Simulation summary

r2SCAN+U+rVV10 run on Cs2InVBr6 (Fm-3m) finished: volume = 34.8 Å³/atom
r²SCAN run on NdO2PrS (#156) finished: volume = 18.9 Å³/atom
r²SCAN run on Y5MgIn3 (P63/mcm) finished: volume = 27.6 Å³/atom
r²SCAN run on Ti4Cu3Ga2 (C2/m) finished: volume = 14.5 Å³/atom
r²SCAN run on AlNiPt (#107) finished: volume = 12.9 Å³/atom
r²SCAN run on BaS5Y2Zn (#140) finished: volume = 22.3 Å³/atom
r²SCAN run on Ba2RuF8 (C2/m) finished: volume = 18.0 Å³/atom
r²SCAN run on CsAlSiO4 (Pna21) finished: volume = 16.4 Å³/atom; vs experiment: volume = 16.22 Å³/atom (diffraction)
r²SCAN run on V7W (#166) finished: volume = 13.7 Å³/atom
r2SCAN+rVV10 run on Ag2GaTeSe4 (P1) finished: volume = 25.7 Å³/atom
r2SCAN+rVV10 run on BF7S (#62) finished: volume = 12.3 Å³/atom; vs experiment: volume = 13.77 Å³/atom (diffraction)
r2SCAN+rVV10 run on C10H15LiO2S (#2) finished: volume = 9.0 Å³/atom